DFT results

| Formula | Symmetry | Case | Functional | Remark | Result | experiment |
|---|---|---|---|---|---|---|
| NaYSSe | R3m, rhombohedral | +1.5% [0001]/[1-100] shear strain | DD-r2SCANH | - | theoretical bandgap energy 3.41 eV | - |
| NbWMoS6 | Cm | - | HSE06 | doubtful: it includes the strain energy of another functional's geometry | formation energy -0.99 eV per atom | - |
| C2H6S2 | P2_12_12_1, orthorhombic | - | r2SCAN+rVV10 | - | volume 11.1 A^3/atom | - |
| C28H24N2O4S4 | P-1, triclinic | P = 2 GPa | rVV10 | doubtful: the cell isn't fully relaxed | volume 9.1 A^3/atom | C28H24N2O4S4 (P-1) at ambient pressure: volume 10.78 Å³/atom (296 K, diffraction) |
| Li2SOH2 | Pm, monoclinic | - | MACE-MPA-0 (machine-learned potential) | - | energy relative to the ordered Pmn21 structure 5.468 meV/atom | - |
| V3WTi2C6 | P-3m1 | - | PET-OMAD-S (machine-learned potential) | - | formation energy -0.57 eV per atom | - |
| ordered Hg0.5Zn0.5S0.25Te0.75 | Pmmm, orthorhombic | lattice parameters set to Hg2Sn2STe3 values | HSE06 | - | density of electronic states g(E) within roughly 0.2 eV on either side of the Fermi level 0.226 states/eV per atom | - |
| Sc6AlGaO | P4/nmm, tetragonal | - | r2SCAN | - | density of electronic states g(E) within roughly 0.4 eV on either side of the Fermi level 0.972 states/eV per atom; energy relative to the ordered F-43m structure -0.045 meV/atom | - |
| BeAg2GeSe4 | Fmm2 | - | MS-PBEl | - | theoretical bandgap energy 0.16 eV | - |
| Hf4GaGeB2 | P-6m2, hexagonal | lattice parameters set to Hf4GaGeC2 values | HSE06 | - | density of electronic states g(E) within roughly 0.2 eV on either side of the Fermi level 0.312 states/eV per atom | - |
| NaGaCl3Br | Cm, monoclinic | -2.4% strain applied along the [010] axis | PBEsol | - | strain energy E_s 1.164 meV/atom; uniaxial stress (+ tensile, − compressive) -0.235 GPa | - |
| Zr2Nb2Si3 | C2/m | - | SG4 | doubtful: it includes the strain energy of another functional's geometry | formation energy -0.58 eV per atom | - |
| RbLiHgTe2 | I-4m2, tetragonal | - | PBEsol | - | formation energy -0.76 eV per atom | - |
| Y2OsPt3Si4 | P-4m2, tetragonal | under biaxial strain of +1.2% in the (001) plane | PET-OMat-S (machine-learned potential) | - | volume 17.3 A^3/atom | - |
| In3Se2S | P3m1, trigonal | P = 6 GPa | HSE06+D3 | - | theoretical bandgap energy 1.53 eV | - |
| CsRbHgTe | P4_222, tetragonal | - | r2SCAN | - | volume 42.9 A^3/atom | - |
| IrAsS | Pmn2_1, orthorhombic | - | PBEsol | - | longitudinal sound speed in the polycrystalline material 5.636 km s⁻¹; transverse wave speed c_T in a polycrystalline solid 3.202 km s⁻¹; Debye temperature (elastic) 414.8 K | - |
| MgRhZn2O6 | R3, rhombohedral | P = 5 GPa | MN15-L | - | theoretical bandgap energy 0.00 eV | - |
| Sc3Ti3FeBiSb | P-62m | - | r2SCAN | - | calculated density 5.970 g/cm^3; average nearest-neighbor distance 2.741 Å; length of lattice vector a 7.350 Å; unit cell dimension c 7.908 Å | - |
| Zr4BN3 | Pm-3m, cubic | P = 8 GPa | r2SCAN+SOC | - | density of electronic states g(E) within roughly 0.2 eV on either side of the Fermi level 0.292 states/eV per atom | - |
| WAu4 | I4/mmm | - | HSE06 | - | volume 16.9 A^3/atom | - |
| Mg2As2O7 (magnesium pyroarsenate) | C2/m, monoclinic | lattice parameters set to Mg2Ta2O7 values | HSE06 | doubtful | hole conductivity effective mass (directional harmonic mean) 1.838 mₑ | - |
| CrTa4NbSi6 | P2/m, monoclinic | - | HSE06 | - | volume 16.6 A^3/atom | - |
| Rh5Ni2 | I4/mmm, tetragonal | P = 8 GPa | PBEsol | - | volume 12.3 A^3/atom | - |